Computed values

DFT-PBE run on RuCoGa2 in P4/mmm finished: N(E_F) = 0.498 states/eV per atom, Fermi velocity averaged over the Fermi surface = 4.000 10⁵ m/s
rev-vdW-DF2 run on L12 Pb₃La finished: Poisson's ratio from the Hill-averaged bulk and shear moduli = 0.325, isotropic aggregate V_P = 2.656 km s⁻¹, speed of sound (shear waves, polycrystal) = 1.352 km s⁻¹, elastic Debye temperature θ_D = 143.0 K
LAK run on Ta4Nb4SiCN4 in C222 (remark: doubtful: it includes the strain energy of another functional's geometry) finished: excess enthalpy over a mechanical mixture of I4̄m2 Ta₂Nb₂CN₂ and I4̄m2 Ta₂Nb₂SiN₂ = 2.895 meV per atom
DFT-r2SCAN run on (110)-oriented rock-salt ThS surface, 4.0 Å thick layer finished: average distance from each atom to its closest neighbor = 2.845 angstrom, vertical distance between the film's topmost and bottommost nuclei = 2.507 angstrom, minimum atomic pair distance r_min = 2.845 angstrom
r2SCAN0 run on Ge₂Sc₂Te₅ in P3̄m1 finished: calculated largest spacing between adjacent energy levels near the Fermi level = 1.709 eV, calculated energy of the lowest unoccupied state relative to the highest occupied state = 1.709 eV
DFT-PBEsol run on (0001)-oriented alpha-Ti surface, 4.6 Å thick layer finished: WF = 4.30 eV; vs measured: work function = 4.45 eV ((0001) face)
DFT-PBE run on Al₂ScN₃ in P3̄m1, neutral N vacancy (next to 1 Al and 4 Sc), 36-atom supercell, elemental reference states finished: ΔE_f = 3.76 eV
DFT (LDA) run on PtSnS₂Se₂ in P2/m, nanosheet, 2-layer stack finished: cleaving energy = 0.28 J m-2
DFT-PBEsol run on (001)-oriented Pd₃Ti₂ surface in Cmcm, 4.6 Å thick layer finished: WF = 4.42 eV
HSE03 run on Tl2TiF6 in P-3m1 finished: calculated direct gap E_g,dir = 4.673 eV
LAK run on (001)-oriented BaGeO₃ surface in P2₁2₁2₁, 19.3 Å thick layer finished: conduction band minimum below the vacuum level = 1.45 eV
AM05 run on Cd4Se3S in P-43m finished: calculated band gap = 0.68 eV
DFT-PBE run on (001)-oriented ε-SnAg₃ surface, 15.8 Å thick layer finished: specific surface energy = 0.56 J m-2
DFT-r2SCAN run on InS in Pnnm, (010) surface, 5.3 Å film (remark: doubtful: it includes the strain energy of another functional's geometry) finished: specific surface energy = 0.85 J m-2
DFT-PBEsol run on ordered Si₀.₅Ge₀.₅ in I4̄m2, neutral Si-on-Ge antisite defect (next to 2 Ge and 2 Si), 30-atom simulation cell, -0.8% equibiaxial strain parallel to (001) finished: mean outward relaxation of the nearest neighbours around the defect = -0.040 angstrom, maximum host-atom displacement = 0.040 angstrom
DFT-r2SCAN run on PbNaLi₂ in Fm3̄m (remark: doubtful) finished: electronic density of states near the Fermi level (within about 0.4 eV) = 0.395 states/eV per atom
DFT-PBE run on TiPdSi in F-43m, (110) surface, 10.3 Å film finished: conduction band minimum below the vacuum level = 3.97 eV
PET-MAD-S 1.6+D3(BJ) (machine-learned potential) run on Nb₂VTaO₁₀ in P1 finished: V/N = 13.3 Å³/atom
DFT-PBEsol run on (110)-oriented AuNi₂Ir surface in Pmmm, 8.7 Å thick layer finished: electronic density of states near the Fermi level (within about 0.2 eV) = 1.525 states/eV per atom, spin polarisation near the Fermi level = -22.40 %, largest atomic spin magnetic moment = 0.501 Bohr magnetons
Stillinger-Weber (force field) run on Cd₂Zn₂SSeTe₂ in Pmm2 finished: isotropic shear modulus μ (Hill approximation) = 27.50 GPa, E_Hill = 71.65 GPa, highest Γ-point phonon frequency of the simulation cell = 412.0 cm⁻¹, excess enthalpy over a mechanical mixture of Pmm2 Cd₄SSeTe₂ and Pmm2 Zn₄SSeTe₂ = 11.39 meV per atom, Poisson's ratio from the Hill-averaged bulk and shear moduli = 0.303, isotropic aggregate V_P = 4.200 km s⁻¹
DFT-PBE run on ordered W₀.₅Mo₀.₅N in P3m1, In substitutional on Mo (site 2 of 2), x_In = 12.5% finished: lattice constant a = 2.864 angstrom, lattice parameter c = 11.70 angstrom, mean dopant–neighbour distance over the 6 closest atoms = 2.376 angstrom, change in cell volume per atom = 2.083 %
PET-OMAD-S (machine-learned potential) run on (110)-oriented WVSi₄ surface in C2/m, 5.9 Å thick layer finished: specific surface energy = 2.41 J m-2
r2SCAN+rVV10 run on MoTaS₄ in P6̄m2 finished: formation enthalpy = -1.14 eV per atom
PBEsol+D3(BJ) run on ordered Sn₀.₅₆₂₅Si₀.₄₃₇₅ in Cmm2 finished: electronic density of states near the Fermi level (within about 0.4 eV) = 0.076 states/eV per atom